Simulation summary

| compound | symmetry | case | method | remark | result | experiment |
|---|---|---|---|---|---|---|
| ZrCo$_{6}$Ge$_{6}$ | #191 | +2.25% [0001]/[1$\bar{1}$00] shear strain | GGA-PBE | - | average nearest-neighbour interatomic distance 2.440 Å; minimum first-shell distance around Co 2.403 Å; maximum distance from Co to its first-shell neighbors 2.650 Å | - |
| MoReS2Se2 | P-6m2 | - | PBE+D3(BJ) | - | ΔE$_{f}$ -0.52 eV atom⁻¹ | - |
| 2H-SiC | #186 | (0001) in-plane biaxial strain of -0.75% | GGA-PBE | - | computed energy gap 2.21 eV | unstrained SiC (2H, P63mc): band gap 3.2 eV |
| Br$_{2}$Cl$_{3}$F$_{3}$ | #8 | - | PBE0 | - | computed energy gap 3.64 eV | - |
| ordered Cd$_{1.5}$Mg$_{0.5}$CoO$_{3}$ | #157 | - | PET-OMat-S (machine-learned potential) | not the ground state | volume 14.6 Å3/atom | - |
| Ga2TeSe | P-6m2 | -2% uniaxial strain along [11-20] | PBE+D3(BJ) | - | cell parameter along the c axis 16.34 Å; ρ 5.336 g/cm3; average nearest-neighbour interatomic distance 2.505 Å; minimum first-shell distance around Se 2.510 Å; maximum distance from Se to its first-shell neighbors 2.528 Å; average Poisson strain 0.436 % | - |
| Rb2CaH4 | I4/mmm | -1% biaxial strain in the (110) plane | WC | - | harmonic mean of the directional hole effective masses 1.335 mₑ; strain energy 0.544 meV per atom; average of the two in-plane principal stresses (tension taken as positive) -0.443 GPa | - |
| MoSi2C3 | P3m1 | - | PET-OMat-S (machine-learned potential) | - | volume 11.2 Å3/atom | - |
| TiMoSi4 | Amm2 | - | GGA-PBEsol | - | volume 13.8 Å3/atom | - |
| NaLaMn$_{2}$O$_{6}$ | #123 | +1.6% uniaxial strain parallel to [110] | GGA-PBEsol | not the ground state | volume 10.7 Å3/atom | - |
| ordered Hf$_{0.5}$Ti$_{0.5}$WO$_{4}$ | #10 | (001) in-plane biaxial strain of -2.4% | GGA-PBE | - | computed energy gap 0.00 eV | - |
| CaF2-type NiSi$_{2}$ | - | - | r2SCAN+rVV10 | - | c$_{44}$ 88.54 GPa | - |
| HfTiSe4 | P21/m | - | PBEsol+U+D3(BJ)-ATM | - | volume 20.5 Å3/atom | - |
| CsCl-type TiZn | - | - | r²SCAN | doubtful: it includes the strain energy of another functional's geometry | ΔE$_{f}$ -0.23 eV atom⁻¹ | - |
| Pt$_{3}$Zn | #221 | cell parameters taken from Ag$_{3}$Zn | LAK | - | density of states N(E) averaged over approximately E$_{F}$ ± 0.2 eV 1.128 states/eV per atom; Fermi velocity averaged over the Fermi surface 3.626 10⁵ m/s | - |
| YAl$_{2}$N$_{3}$ | #164 | - | GGA-PBE | - | ΔE$_{f}$ -1.16 eV atom⁻¹ | - |
| PdNiGeSi | #6 | - | GGA-PBEsol | - | ρ 7.939 g/cm3; average nearest-neighbour interatomic distance 2.369 Å; cell length a 5.471 Å; cell length b 3.437 Å; cell parameter along the c axis 5.914 Å; angle β between the conventional lattice vectors a and c 90.29 deg | - |
| AlSb | - | - | r²SCAN | - | volume 29.6 Å3/atom | volume 28.86 Å³/atom (diffraction) |
| ordered Si$_{0.5}$Ge$_{0.5}$ | #51 | +1.8% [010]/[100] shear strain | GFN1-xTB (tight binding) | - | lowest optical-branch frequency at the BZ center (negative for an imaginary mode) 82.18 cm-1 | - |
| AgYOS | #25 | - | SevenNet-0+D3(BJ) (machine-learned potential) | - | Voigt–Reuss–Hill shear modulus 25.29 GPa; Hill-averaged Young's modulus 68.58 GPa; ν (Hill average) 0.356; longitudinal sound velocity v$_{l}$ (polycrystalline) 4.547 km s⁻¹; transverse wave speed c$_{T}$ in a polycrystalline solid 2.150 km s⁻¹; elastic-constant Debye temperature T$_{D}$ 271.9 K | - |
| hcp Cu | - | - | GGA-PBEsol | without LO-TO splitting | highest Γ-point phonon frequency 261 cm-1 | - |
| ordered Mg$_{0.5}$Cd$_{0.5}$S | #160 | +3% biaxial (10$\bar{1}$0) strain at constant perpendicular cell length | GGA-PBEsol | - | computed lowest direct bandgap 1.589 eV | - |
| Fe3Ge | Fm-3m | - | PW91 | - | net magnetization 1.29 μB per atom | saturation moment per atom 1.323 μB (saturation magnetisation) |
| Zr$_{2}$TiGeO$_{8}$ | #8 | 5 GPa | r²SCAN | - | volume 12.8 Å3/atom | - |
| Cd$_{5}$HgS$_{5}$Se | #157 | - | PBEsol+D3 | - | ΔE$_{f}$ -0.62 eV atom⁻¹ | - |
| ordered Hf$_{0.25}$Ti$_{0.75}$N | #12 | (001) in-plane biaxial strain of +4.5% | GGA-PBE | - | volume 10.8 Å3/atom | - |
| ordered MgS$_{0.25}$Se$_{0.25}$Te$_{0.5}$ | #111 | - | PBEsol+D3 | - | computed lowest direct bandgap 1.830 eV | - |
| HfTi$_{2}$TaO$_{8}$ | #44 | cell parameters taken from HfTi$_{2}$VO$_{8}$ | r²SCAN | - | net magnetization 0.08 μB per atom | - |
| ordered Ba$_{0.5}$Ca$_{0.5}$TiO$_{3}$ | #123 | +4.5% biaxial (110) strain at constant perpendicular cell length | GGA-PBE | - | electron band mass 0.64 mₑ | - |
| PbCdTe$_{2}$O$_{6}$ | #6 | - | r²SCAN | - | computed lowest direct bandgap 2.004 eV | - |
| cubic SrTiO$_{3}$ | #221 | -4.5% uniaxial strain parallel to [111] | r²SCAN | - | computed lowest direct bandgap 2.273 eV | unstrained SrTiO3 (cubic perovskite, Pm-3m): smallest direct gap 3.75 eV (Γ-Γ) |
| PbCd$_{3}$S$_{2}$Se$_{2}$ | #8 | - | GGA-PBEsol | doubtful | harmonic mean of the directional hole effective masses 0.744 mₑ | - |